Relaxed structures from a DFT study of Pb on Si's site in Si2ON2 (Cmc21)

They can include metastable forms and reference structures, such as a clean host or a free molecule. Learned potentials proposed many of the starting structures, and made any amorphous part.

A periodic cell (N32O16PbSi31, charge -4), relaxed in r2SCAN with forces of up to 0.20 eV/Å left:
80
Lattice="8.8846 -5.5009 0 -8.8846 -5.5009 0 0 -5.5009 -9.712" pbc="T T T"
Si -2.903 -13.052 -9.707
Si -1.603 -10.268 -9.697
Si 2.791 -7.3 -9.706
O -4.451 -12.6 -9.562
O 4.549 -12.443 -9.583
Si 7.495 -10.3 -9.534
O -0.019 -9.933 -9.474
N 2.765 -14.341 -8.965
N -1.946 -11.792 -8.96
N -7.042 -11.702 -8.982
N 2.057 -11.612 -8.978
N 6.273 -9.056 -8.958
N -2.559 -9.045 -8.969
N 2.502 -8.9 -9.006
N -1.85 -6.383 -8.978
O 8.375 -10.248 -7.995
Si 1.549 -6.228 -7.378
Si -1.535 -11.902 -7.296
Si 1.646 -11.789 -7.318
Si 5.985 -9.168 -7.275
Si -2.815 -9.075 -7.257
Si -5.933 -9.041 -7.346
Si 2.835 -8.981 -7.324
Si -1.331 -6.147 -7.339
O 0.062 -12.157 -7.117
O 4.387 -9.325 -7.028
O -4.378 -9.379 -6.901
O 0.096 -6.758 -6.758
N 1.922 -10.252 -6.563
N 2.555 -7.469 -6.581
N -2.413 -13.163 -6.524
N 2.55 -13.015 -6.54
N -1.911 -10.389 -6.546
N -6.875 -10.252 -6.55
N -2.356 -7.6 -6.548
N 6.591 -10.491 -6.373
Si -1.55 -10.217 -4.867
Si 1.608 -10.117 -4.87
Si -2.828 -7.477 -4.92
Si 6.071 -7.477 -4.867
Si -6.008 -7.381 -4.875
Si 2.923 -7.352 -4.938
Si -1.644 -4.763 -4.851
Si 1.562 -4.629 -4.926
O 4.511 -7.072 -4.657
O -0.048 -4.413 -4.706
O 0.015 -9.832 -4.63
O -4.411 -7.153 -4.63
N 2.56 -8.851 -4.188
N -1.881 -11.749 -4.135
N 1.978 -11.63 -4.134
N -2.497 -8.994 -4.113
N 6.395 -8.981 -4.077
N -6.48 -8.859 -4.114
N -1.948 -6.262 -4.057
N 2.027 -6.103 -4.141
Si 2.882 -9.025 -2.487
Si 1.67 -6.26 -2.476
Si -2.889 -9.181 -2.431
Si -1.54 -6.418 -2.418
Si 7.282 -6.368 -2.423
Si -7.345 -6.18 -2.422
Si -2.864 -3.66 -2.422
Si 2.807 -3.455 -2.446
O -0.013 -12.155 -2.253
O -4.506 -9.289 -2.252
O 0.078 -6.623 -2.29
O 4.439 -9.47 -2.228
N 1.775 -10.115 -1.903
N 2.693 -7.441 -1.767
N -2.148 -10.474 -1.672
N -2.406 -7.686 -1.654
N 6.449 -7.693 -1.681
N -6.411 -7.454 -1.702
N -1.96 -4.921 -1.66
N 1.911 -4.735 -1.702
Pb 0.559 -8.878 -0.364
Si 2.988 -7.388 -0.016
Si 1.592 -4.638 -0.011
Si -2.828 -1.996 -0.011

A periodic cell (N64O32PbSi63, charge -4), relaxed in r2SCAN:
160
Lattice="-8.8846 0 9.712 8.8846 0 9.712 -8.8846 11.0019 0" pbc="T T T"
N -6.308 7.539 0.721
O -0.528 0.73 1.724
Si -2.89 1.862 2.445
Si -1.541 4.625 2.415
Si -5.999 7.48 2.406
Si -7.361 10.211 2.359
Si -10.246 10.355 2.38
O -4.436 7.061 2.694
O -8.827 9.701 2.958
N 1.99 0.694 3.181
N -2.419 3.377 3.196
N -6.954 6.238 3.157
N -6.322 8.972 3.172
N -2.286 0.547 3.355
Si 1.538 0.835 4.802
Si -5.962 3.629 4.813
Si -1.556 6.301 4.847
Si -7.312 6.369 4.83
Si -11.72 9.077 4.804
Si -6.012 9.115 4.827
Si -1.647 0.776 4.88
Si -2.823 3.549 4.851
O -0.052 1.116 5.039
O -4.384 3.963 5.032
O -8.893 6.627 5.098
O -4.427 9.387 5.137
N -6.303 2.122 5.535
N 2.414 2.098 5.617
N -1.898 4.791 5.61
N -6.879 4.875 5.576
N -2.507 7.521 5.595
N -6.411 7.613 5.605
N -6.93 10.353 5.613
N -2.485 2.069 5.66
N -10.832 10.28 5.676
Si -5.992 1.957 7.248
Si -2.864 1.897 7.311
Si 2.825 1.959 7.27
Si -1.554 4.643 7.285
Si -7.234 4.712 7.252
Si 1.588 4.723 7.277
Si -11.759 7.404 7.281
Si -2.877 7.378 7.272
Si -6.024 7.455 7.267
Si -10.455 10.139 7.319
Si -7.311 10.202 7.271
Si -1.599 10.153 7.302
O -8.836 4.393 7.41
O -4.428 1.562 7.525
O 4.392 1.674 7.497
O 0.024 4.365 7.525
O -4.461 7.068 7.49
O -8.872 9.845 7.562
N -7.092 0.851 7.814
N 6.785 0.569 8.038
N 1.909 0.715 8.041
N 2.477 3.467 8.036
N -6.184 3.552 7.953
N -10.847 6.141 8.04
N -1.956 6.136 8.038
N -6.964 6.236 8.028
N 1.94 6.232 8.023
N -2.509 8.859 8.02
N -6.379 8.966 8.027
N -1.949 0.648 8.072
N -2.433 3.388 8.059
N -11.355 8.887 8.071
Pb -8.331 2.104 9.328
Si -1.603 0.805 9.742
Si 1.55 0.852 9.714
Si 6.006 3.487 9.72
Si -5.892 3.61 9.707
Si -2.822 3.584 9.723
Si 2.86 3.606 9.703
Si -10.476 6.279 9.714
Si -7.305 6.341 9.71
Si -1.559 6.306 9.713
Si 1.591 6.37 9.705
Si -11.784 9.048 9.728
Si -2.885 9.01 9.701
Si -6.032 9.101 9.705
Si -14.97 9.164 9.743
Si 7.489 0.706 9.91
O 4.436 3.928 9.908
O -4.331 4.107 9.886
O -8.898 6.603 9.949
O 0.007 6.685 9.931
O -13.335 9.391 9.945
O -4.463 9.359 9.93
O -0.028 1.15 9.984
N 1.917 4.837 10.448
N -2.553 7.479 10.446
N 6.286 1.991 10.473
N -2.533 2.052 10.488
N 2.461 2.103 10.459
N -6.112 2.156 10.471
N -10.844 4.768 10.466
N -1.829 4.772 10.468
N -6.823 4.89 10.469
N -11.388 7.531 10.476
N -6.433 7.615 10.471
N -15.946 10.234 10.468
N -1.972 10.163 10.463
N -10.835 10.288 10.483
N -6.943 10.352 10.466
Si -5.973 1.916 12.091
Si 2.831 1.971 12.137
Si -7.243 4.685 12.119
Si 1.571 4.728 12.128
Si -11.756 7.383 12.148
Si -5.998 7.453 12.132
Si -2.836 7.464 12.147
Si -7.307 10.202 12.148
Si -2.875 1.902 12.175
Si -1.556 4.665 12.157
Si -10.453 10.149 12.153
O -8.834 4.383 12.327
O 4.386 1.707 12.398
O 0.017 4.364 12.429
O -4.431 7.127 12.374
O -8.875 9.821 12.371
O -4.41 1.589 12.54
N -1.909 0.663 12.898
N 1.907 0.723 12.887
N -6.368 3.446 12.908
N -2.475 3.417 12.907
N 2.5 3.498 12.865
N -10.816 6.141 12.889
N -6.92 6.211 12.893
N -1.96 6.161 12.896
N -11.376 8.897 12.897
N -2.414 8.926 12.884
N -6.365 8.966 12.884
Si -1.552 0.802 14.586
Si 1.599 0.86 14.597
Si -2.875 3.543 14.58
Si -6.029 3.578 14.563
Si -1.586 6.316 14.565
Si -7.287 6.356 14.561
Si -11.746 9.054 14.574
Si -6 9.114 14.568
O 0.013 1.187 14.813
O -4.448 3.872 14.834
O -8.873 6.657 14.795
O -4.418 9.39 14.797
N -2.505 2.034 15.324
N -1.96 4.8 15.322
N -6.921 4.851 15.322
N -6.38 7.599 15.317
N -2.5 7.554 15.327
N -10.791 10.272 15.296
N -6.941 10.331 15.3
Si -2.879 1.843 17.017
Si -1.559 4.637 16.987
Si -6.023 7.506 17.004
Si -7.346 10.28 17.029
O -4.453 7.116 17.236
O -8.904 9.813 17.191
N -6.375 9.009 17.737
N -2.448 3.376 17.756

A periodic cell (N32O16PbSi31, charge -3, net moment 1 μB), relaxed in HSE06 with forces of up to 0.17 eV/Å left:
80
Lattice="8.8846 -5.5009 0 -8.8846 -5.5009 0 0 -5.5009 -9.712" pbc="T T T"
Si -1.588 -10.269 -9.681
O -4.544 -12.424 -9.554
O 4.561 -12.431 -9.642
Si 7.197 -10.23 -9.551
O -0.007 -9.94 -9.447
N 6.028 -9.009 -9.084
N -1.96 -11.795 -8.955
N -7.156 -11.666 -9
N 2.057 -11.636 -8.995
N 2.498 -8.873 -9.013
N -2.541 -9.039 -8.947
N -6.034 -8.84 -8.949
N -1.923 -6.334 -8.938
O 7.842 -9.907 -7.911
Si 1.531 -6.248 -7.356
Si -1.496 -11.92 -7.298
Si 1.687 -11.793 -7.325
Si 6.157 -9.212 -7.325
Si -5.886 -9.051 -7.316
Si 2.924 -8.983 -7.342
Si -1.521 -6.176 -7.266
Si -2.797 -9.118 -7.238
O 0.106 -12.137 -7.138
O 4.48 -9.2 -7.053
O -4.354 -9.428 -6.872
O 0.011 -6.568 -6.841
N 2.593 -13.029 -6.555
N -6.895 -10.253 -6.573
N 2.01 -10.265 -6.584
N 2.49 -7.491 -6.585
N -2.304 -13.203 -6.512
N -1.889 -10.415 -6.533
N -2.353 -7.643 -6.516
N -2.456 -5.083 -6.251
Si -1.523 -10.228 -4.857
Si 1.646 -10.137 -4.904
Si -2.809 -7.48 -4.878
Si 6.082 -7.488 -4.884
Si -5.978 -7.421 -4.888
Si 2.916 -7.362 -4.942
Si 1.539 -4.65 -4.928
Si -1.669 -4.777 -4.81
O 0.052 -9.867 -4.661
O 4.511 -7.075 -4.724
O -0.066 -4.418 -4.742
O -4.394 -7.201 -4.598
N 1.993 -11.667 -4.188
N 2.577 -8.869 -4.193
N -1.909 -11.736 -4.104
N -2.449 -8.997 -4.089
N -6.477 -8.893 -4.124
N 1.985 -6.137 -4.129
N 6.415 -8.963 -4.047
N -1.913 -6.279 -4.018
Si 2.908 -9.053 -2.502
Si -7.305 -6.254 -2.502
Si 1.616 -6.307 -2.454
Si 2.816 -3.518 -2.456
Si -2.893 -9.153 -2.423
Si -1.549 -6.421 -2.377
Si 7.312 -6.358 -2.412
Si -2.831 -3.635 -2.4
O 0.013 -12.132 -2.268
O -4.498 -9.375 -2.278
O 4.472 -9.401 -2.2
O 0.049 -6.695 -2.171
N 1.897 -10.233 -1.931
N 6.5 -7.672 -1.651
N -2.508 -7.638 -1.661
N -6.422 -7.513 -1.719
N 2.584 -7.523 -1.721
N 1.904 -4.776 -1.702
N -2.07 -10.421 -1.633
N -1.943 -4.907 -1.641
Pb 0.803 -9.468 -0.177
Si -3.023 -7.464 -0.015
Si 3.015 -7.383 -0.025
Si 1.596 -4.641 -0.01
Si -2.819 -2.007 0.001
Si 2.735 -1.775 -0.018

A periodic cell (N32O16PbSi31, charge -4), relaxed in HSE06 with forces of up to 0.27 eV/Å left:
80
Lattice="8.8846 -5.5009 0 -8.8846 -5.5009 0 0 -5.5009 -9.712" pbc="T T T"
Si -1.571 -10.285 -9.68
Si -2.807 -7.513 -9.697
Si 2.768 -7.285 -9.707
O -4.494 -12.472 -9.584
O 4.556 -12.51 -9.566
Si 7.332 -10.255 -9.573
O 0.011 -9.947 -9.46
N 6.101 -9.047 -9.08
N 2.712 -14.35 -8.957
N -1.944 -11.809 -8.955
N 2.094 -11.614 -8.983
N 2.54 -8.895 -9.007
N 1.782 -6.215 -8.976
N -2.518 -9.055 -8.95
N -1.891 -6.347 -8.936
O 7.848 -9.941 -7.824
Si 1.542 -6.26 -7.366
Si -1.493 -11.932 -7.297
Si 1.699 -11.784 -7.322
Si 6.204 -9.257 -7.33
Si -5.943 -9.06 -7.343
Si 2.953 -8.985 -7.331
Si -1.503 -6.164 -7.258
Si -2.817 -9.129 -7.249
O 0.113 -12.108 -7.136
O 4.51 -9.203 -7.063
O -4.387 -9.418 -6.932
O 0.022 -6.599 -6.832
N -6.904 -10.263 -6.557
N 2.036 -10.266 -6.565
N 2.5 -7.502 -6.567
N -2.276 -13.231 -6.513
N 2.567 -13.035 -6.539
N -1.923 -10.436 -6.536
N -2.356 -7.665 -6.522
N -2.504 -5.129 -6.225
Si -1.533 -10.246 -4.867
Si 1.647 -10.127 -4.889
Si -2.827 -7.496 -4.891
Si 6.095 -7.518 -4.893
Si -6.005 -7.406 -4.873
Si 2.932 -7.365 -4.938
Si 1.528 -4.648 -4.926
Si -1.69 -4.807 -4.808
O 0.043 -9.866 -4.684
O 4.53 -7.092 -4.727
O -0.084 -4.45 -4.729
O -4.412 -7.213 -4.605
N 2.572 -8.859 -4.175
N -1.895 -11.765 -4.124
N 2 -11.638 -4.139
N -2.466 -9.018 -4.103
N -6.516 -8.873 -4.114
N 2.031 -6.115 -4.137
N 6.404 -8.989 -4.038
N -1.938 -6.304 -4.012
Si 2.888 -9.034 -2.477
Si 1.67 -6.271 -2.467
Si 2.802 -3.469 -2.452
Si -2.895 -9.172 -2.43
Si -1.53 -6.428 -2.387
Si 7.288 -6.381 -2.422
Si -7.338 -6.195 -2.438
Si -2.857 -3.661 -2.392
O -0.009 -12.146 -2.262
O -4.509 -9.306 -2.287
O 0.084 -6.624 -2.262
O 4.446 -9.462 -2.196
N 1.785 -10.137 -1.901
N 2.689 -7.453 -1.758
N -2.136 -10.47 -1.671
N -2.439 -7.673 -1.659
N 6.472 -7.696 -1.651
N -6.427 -7.472 -1.703
N 1.925 -4.748 -1.695
N -1.949 -4.925 -1.637
Pb 0.552 -8.942 -0.356
Si -2.974 -7.512 -0.015
Si 2.991 -7.407 -0.017
Si 1.622 -4.636 -0.003

A periodic cell (N32O16PbSi31, charge +1, net moment 1 μB), relaxed in HSE06:
80
Lattice="8.8846 -5.5009 0 -8.8846 -5.5009 0 0 -5.5009 -9.712" pbc="T T T"
Si -2.971 -12.869 -9.704
Si -1.564 -10.183 -9.693
O 4.521 -12.459 -9.562
Si 7.046 -10.097 -9.648
O -4.542 -12.426 -9.527
O 0.015 -9.885 -9.442
O -0.449 -14.903 -9.137
N 1.963 -11.725 -8.975
N 2.533 -8.996 -8.974
N -1.986 -11.684 -8.938
N 6.947 -11.658 -8.945
N -6.108 -8.871 -8.917
N -2.479 -8.923 -8.937
N 6.019 -8.919 -8.947
N 1.872 -6.354 -8.924
Si 1.573 -11.879 -7.301
Si -1.557 -11.841 -7.276
Si -5.903 -9.083 -7.251
Si -2.809 -9.079 -7.251
Si 2.846 -9.123 -7.271
Si -1.595 -6.292 -7.271
Si 5.92 -9.053 -7.231
Si 1.562 -6.369 -7.195
O 0.006 -12.228 -7.082
O -0.013 -6.627 -7.047
O -4.36 -9.433 -6.922
O 4.384 -9.425 -6.885
N -6.887 -10.342 -6.566
N 1.892 -10.35 -6.561
N -2.513 -13.051 -6.514
N 2.536 -13.09 -6.54
N -1.861 -10.313 -6.517
N 6.901 -10.293 -6.528
N -2.473 -7.556 -6.514
N 2.503 -7.598 -6.531
Si 1.589 -10.199 -4.875
Si -5.986 -7.464 -4.882
Si 2.925 -7.438 -4.873
Si -1.562 -4.66 -4.863
Si 1.592 -4.705 -4.88
Si -1.524 -10.152 -4.837
Si -2.855 -7.409 -4.844
Si 6.051 -7.394 -4.833
O 0.024 -4.38 -4.671
O 0.043 -9.824 -4.562
O -4.431 -7.116 -4.594
O 4.476 -7.071 -4.593
N 1.913 -11.757 -4.188
N 2.593 -8.969 -4.183
N -1.913 -11.653 -4.074
N -6.366 -8.977 -4.131
N -2.459 -8.912 -4.087
N 6.455 -8.899 -4.091
N -1.95 -6.157 -4.088
N 1.953 -6.223 -4.124
Si 2.983 -9.085 -2.529
Si -7.309 -6.405 -2.532
Si 1.564 -6.392 -2.451
Si 2.864 -3.65 -2.464
Si -2.882 -9.056 -2.432
Si -1.572 -6.337 -2.418
Si 7.324 -6.293 -2.399
Si -2.783 -3.567 -2.425
O -4.448 -9.414 -2.197
O 4.528 -9.374 -2.197
O -0.005 -6.724 -2.198
O 0.019 -12.076 -2.127
N 2.044 -10.382 -1.958
N -6.444 -7.65 -1.707
N -2.538 -7.551 -1.652
N 2.492 -7.644 -1.679
N 6.468 -7.573 -1.656
N 1.948 -4.886 -1.69
N -1.897 -4.822 -1.658
N -1.977 -10.293 -1.633
Pb 1.298 -9.943 -0.143
Si 2.876 -2.029 -0.066
Si 2.98 -7.383 -0.024
Si 1.571 -4.733 -0.017
Si -2.819 -1.919 0

A periodic cell (N32O16PbSi31, charge +2, net moment 2 μB), relaxed in HSE06 with forces of up to 0.27 eV/Å left:
80
Lattice="8.8846 -5.5009 0 -8.8846 -5.5009 0 0 -5.5009 -9.712" pbc="T T T"
Si 2.978 -12.869 -9.686
Si -1.527 -10.186 -9.707
Si 1.591 -10.171 -9.709
O -7.983 -11.384 -9.595
O -4.439 -12.516 -9.472
O 4.534 -12.481 -9.52
O 0.03 -9.828 -9.443
N 2.583 -14.35 -8.965
N -1.895 -11.704 -8.954
N 1.972 -11.669 -8.958
N 2.575 -8.966 -8.959
N -2.61 -14.417 -8.928
N 6.928 -11.706 -8.936
N -2.483 -8.969 -8.947
N 1.88 -6.358 -8.893
Si -1.54 -11.826 -7.268
Si 1.598 -11.822 -7.274
Si -5.989 -9.053 -7.314
Si -2.867 -9.094 -7.268
Si 2.873 -9.078 -7.26
Si 5.987 -9.061 -7.206
Si -1.579 -6.324 -7.244
Si 1.556 -6.318 -7.16
O 0.026 -12.19 -7.066
O -4.43 -9.426 -7.03
O 4.434 -9.408 -6.969
O -0.012 -6.651 -7.021
N -2.488 -13.055 -6.519
N 2.534 -13.049 -6.525
N -6.946 -10.281 -6.538
N -1.909 -10.315 -6.528
N 1.927 -10.3 -6.524
N 6.951 -10.304 -6.526
N -2.505 -7.568 -6.53
N 2.524 -7.553 -6.516
Si -1.552 -10.159 -4.857
Si -5.99 -7.394 -4.861
Si -2.868 -7.402 -4.859
Si 1.584 -4.628 -4.856
Si 1.576 -10.159 -4.844
Si 2.896 -7.391 -4.85
Si 6.021 -7.411 -4.847
Si -1.547 -4.662 -4.847
O 0.01 -9.822 -4.571
O -4.425 -7.07 -4.581
O 4.459 -7.086 -4.583
O 0.014 -4.328 -4.604
N -1.96 -11.66 -4.107
N 1.944 -11.676 -4.113
N -6.381 -8.898 -4.103
N -2.492 -8.918 -4.112
N 2.524 -8.903 -4.109
N 6.402 -8.927 -4.102
N -1.916 -6.179 -4.104
N 1.968 -6.147 -4.109
Si -2.917 -9.033 -2.475
Si 2.965 -9.018 -2.462
Si 7.289 -6.359 -2.458
Si -7.351 -6.327 -2.448
Si -1.535 -6.335 -2.438
Si 1.597 -6.293 -2.441
Si -2.825 -3.608 -2.432
Si 2.845 -3.546 -2.443
O -0.031 -12.123 -2.259
O 4.485 -9.417 -2.151
O -4.468 -9.335 -2.152
O 0.035 -6.697 -2.172
N 1.85 -10.206 -1.877
N -2.078 -10.352 -1.679
N -2.464 -7.579 -1.663
N 6.432 -7.609 -1.669
N -6.414 -7.534 -1.666
N 2.515 -7.544 -1.654
N -1.902 -4.839 -1.667
N 1.943 -4.791 -1.676
Pb 0.601 -9.038 -0.257
Si -2.877 -7.363 -0.011
Si 6.715 -4.781 -0.028
Si -2.834 -2.001 -0.01
Si 2.937 -1.994 -0.033

A periodic cell (N32O16PbSi31, charge +4), relaxed in HSE06 with forces of up to 0.38 eV/Å left:
80
Lattice="8.8846 -5.5009 0 -8.8846 -5.5009 0 0 -5.5009 -9.712" pbc="T T T"
Pb 0.027 -13.506 -9.689
Si -2.893 -12.928 -9.667
Si -1.553 -10.224 -9.696
Si -2.808 -7.54 -9.711
Si 7.198 -10.313 -9.634
O 4.494 -12.763 -9.514
O -4.477 -12.521 -9.409
O 0.036 -10.002 -9.435
O -0.149 -15.6 -9.268
N -6.28 -9.127 -9.183
N 2.051 -11.753 -8.978
N 2.507 -9.001 -8.958
N -2.559 -14.444 -8.933
N 6.77 -11.759 -8.881
N -1.945 -11.728 -8.914
N -2.442 -9.009 -8.919
Si 1.629 -11.865 -7.287
Si -5.99 -9.184 -7.331
Si -2.857 -9.155 -7.259
Si 2.887 -9.142 -7.253
Si -1.694 -6.392 -7.258
O 0.041 -12.224 -7.183
Si -1.563 -11.85 -7.223
Si 6.026 -9.1 -7.235
O -4.448 -9.542 -7.132
O -0.08 -6.812 -7.144
O 4.444 -9.393 -7.008
Si 1.398 -6.42 -6.882
N 2.512 -13.157 -6.582
N -7.01 -10.351 -6.587
N -2.445 -13.109 -6.484
N -1.92 -10.36 -6.471
N 1.957 -10.371 -6.512
N 6.924 -10.373 -6.513
N -2.548 -7.651 -6.485
N 2.503 -7.608 -6.532
Si -6.007 -7.418 -4.872
Si 1.544 -4.64 -4.876
Si -1.554 -10.186 -4.798
Si 1.571 -10.183 -4.831
Si -2.897 -7.476 -4.822
Si 2.957 -7.434 -4.848
Si 6.081 -7.437 -4.811
Si -1.596 -4.71 -4.849
O 0.021 -9.817 -4.577
O -4.459 -7.115 -4.589
O 4.497 -7.089 -4.594
O -0.014 -4.389 -4.62
N 1.945 -6.188 -4.2
N -1.867 -11.712 -4.056
N 6.412 -8.959 -4.085
N -6.387 -8.939 -4.145
N 2.538 -8.943 -4.1
N -1.974 -6.217 -4.1
N 1.986 -11.661 -4.028
N -2.526 -8.974 -4.04
Si 3.007 -9.006 -2.47
Si -1.603 -6.351 -2.452
Si 1.551 -6.323 -2.535
Si 2.848 -3.628 -2.5
Si -2.886 -9.117 -2.375
Si 7.356 -6.322 -2.38
Si -2.769 -3.596 -2.417
O -0.003 -6.712 -2.279
Si -7.265 -6.3 -2.348
O 0.068 -11.955 -2.066
O -4.489 -9.32 -2.058
O 4.525 -9.347 -2.14
N -6.398 -7.611 -1.681
N 2.493 -7.54 -1.744
N -1.91 -4.87 -1.652
N 1.922 -4.847 -1.724
N -2.027 -10.368 -1.607
N -2.461 -7.602 -1.608
N 6.529 -7.629 -1.64
N 2.234 -10.281 -1.438
Si 3.154 -2.317 -0.195
Si 2.978 -7.425 -0.123
N -6.572 -4.741 -0.129
Si 1.577 -4.759 -0.044

A periodic cell (N32O16PbSi31, charge +1, net moment 1 μB), relaxed in HSE06 with forces of up to 0.21 eV/Å left:
80
Lattice="8.8846 -5.5009 0 -8.8846 -5.5009 0 0 -5.5009 -9.712" pbc="T T T"
Si 2.934 -12.893 -9.694
O -4.444 -12.502 -9.469
O 4.496 -12.509 -9.506
O 0.036 -9.813 -9.459
O 0.775 -6.166 -9.536
N -1.912 -11.661 -8.96
N 1.957 -11.676 -8.955
N 2.599 -8.987 -8.965
N -2.471 -8.919 -8.954
N -2.594 -14.383 -8.936
N 2.562 -14.362 -8.933
N 6.915 -11.654 -8.938
N 1.855 -6.428 -8.877
Si -1.547 -11.798 -7.279
Si 1.592 -11.824 -7.275
Si -5.995 -9.051 -7.292
Si -2.862 -9.061 -7.28
Si 2.882 -9.088 -7.261
Si -1.576 -6.296 -7.253
Si 5.995 -9.039 -7.228
O 0.014 -12.167 -7.061
Si 1.564 -6.334 -7.143
O -4.425 -9.399 -7.032
O 4.448 -9.4 -6.972
O -0.013 -6.632 -6.987
N 2.515 -13.055 -6.512
N -2.491 -13.03 -6.529
N -6.929 -10.298 -6.524
N -1.911 -10.286 -6.535
N 1.939 -10.308 -6.523
N 6.959 -10.276 -6.53
N 2.529 -7.567 -6.509
N -2.505 -7.539 -6.534
Si -1.541 -10.138 -4.863
Si -2.87 -7.387 -4.861
Si 6.023 -7.386 -4.856
Si 1.596 -10.16 -4.833
Si -6.004 -7.401 -4.85
Si 2.91 -7.411 -4.841
Si -1.551 -4.639 -4.848
Si 1.587 -4.647 -4.845
O 0.022 -9.814 -4.598
O -4.431 -7.083 -4.592
O 4.465 -7.049 -4.599
O 0.017 -4.332 -4.606
N 1.957 -11.679 -4.107
N -1.958 -11.637 -4.119
N -6.378 -8.915 -4.103
N -2.477 -8.896 -4.113
N 2.555 -8.913 -4.125
N 6.408 -8.898 -4.105
N -1.938 -6.151 -4.103
N 1.961 -6.169 -4.106
Si -2.91 -9.027 -2.473
Si 7.301 -6.339 -2.467
Si 2.893 -9.082 -2.447
Si -7.335 -6.282 -2.428
Si -1.551 -6.309 -2.437
Si 1.587 -6.32 -2.434
Si -2.857 -3.575 -2.436
Si 2.842 -3.557 -2.44
O -0.027 -12.141 -2.29
O 4.464 -9.391 -2.18
O -4.463 -9.34 -2.172
O 0.013 -6.673 -2.182
N 1.869 -10.247 -1.819
N -2.056 -10.331 -1.694
N -6.419 -7.557 -1.671
N -2.477 -7.557 -1.666
N 2.483 -7.571 -1.652
N 6.413 -7.572 -1.676
N -1.92 -4.807 -1.673
N 1.952 -4.814 -1.676
Pb 0.701 -9.378 -0.234
Si -2.878 -7.343 -0.01
Si 1.598 -4.679 0.001
Si 6.917 -4.693 -0.033
Si -1.53 -4.647 -0.005
Si 2.942 -2.008 -0.046
Si -2.851 -1.944 -0.016

A periodic cell (N32O16PbSi31, charge +3, net moment 1 μB), relaxed in HSE06 with forces of up to 0.33 eV/Å left:
80
Lattice="8.8846 -5.5009 0 -8.8846 -5.5009 0 0 -5.5009 -9.712" pbc="T T T"
Pb -0.01 -13.444 -9.693
Si -2.995 -12.937 -9.677
Si 1.586 -10.263 -9.705
Si 7.185 -10.291 -9.663
Si -1.566 -10.244 -9.699
Si 2.843 -7.55 -9.616
O 4.516 -12.728 -9.533
O -4.549 -12.526 -9.378
O 0.022 -10.06 -9.413
O -0.154 -15.555 -9.335
N -6.248 -9.111 -9.172
N -2.587 -14.446 -8.944
N 2.054 -11.773 -8.94
N 6.815 -11.753 -8.904
N -2.004 -11.74 -8.926
N -2.427 -8.998 -8.938
N 2.489 -9.036 -8.893
Si 1.609 -11.895 -7.257
Si -5.969 -9.19 -7.318
Si -2.815 -9.125 -7.272
Si 1.573 -6.459 -7.257
Si -1.582 -6.383 -7.29
O 0.01 -12.237 -7.193
Si -1.598 -11.862 -7.24
Si 2.897 -9.191 -7.214
Si 6.018 -9.128 -7.246
O 0.018 -6.77 -7.211
O -4.407 -9.466 -7.131
O 4.457 -9.485 -6.983
N -6.909 -10.42 -6.615
N -2.481 -13.118 -6.499
N -1.916 -10.363 -6.488
N 1.961 -10.42 -6.468
N 6.971 -10.37 -6.539
N -6.408 -7.689 -6.549
N 2.52 -7.659 -6.511
N -2.457 -7.634 -6.503
Si -2.873 -7.467 -4.853
Si -1.558 -4.716 -4.873
Si 1.587 -4.695 -4.907
Si -1.556 -10.191 -4.812
Si 1.578 -10.212 -4.799
Si -6.013 -7.454 -4.843
Si 6.061 -7.453 -4.822
Si 2.924 -7.445 -4.849
O 0.024 -4.419 -4.668
O 0.02 -9.862 -4.569
O -4.448 -7.142 -4.65
O 4.481 -7.142 -4.575
N 1.986 -6.189 -4.15
N -1.896 -11.713 -4.075
N -2.505 -8.961 -4.062
N 2.516 -8.953 -4.077
N 6.447 -8.965 -4.099
N -6.425 -8.945 -4.09
N -1.975 -6.207 -4.106
N 2.013 -11.679 -3.986
Si 3.009 -8.99 -2.462
Si -1.61 -6.354 -2.456
Si 1.563 -6.303 -2.509
Si -2.918 -9.103 -2.403
Si 7.336 -6.302 -2.401
Si -2.756 -3.594 -2.433
Si 2.816 -3.58 -2.412
O -0.004 -6.705 -2.285
Si -7.27 -6.303 -2.313
O 4.535 -9.33 -2.157
O 0.047 -11.887 -2.09
O -4.502 -9.318 -2.136
N 6.541 -7.627 -1.657
N 2.489 -7.536 -1.716
N -1.909 -4.869 -1.659
N 1.919 -4.844 -1.669
N -2.069 -10.359 -1.63
N -2.494 -7.592 -1.616
N -6.48 -7.594 -1.545
N 2.244 -10.26 -1.429
Si 2.992 -7.415 -0.103
N -6.555 -4.708 -0.13
Si -2.787 -2.024 -0.012
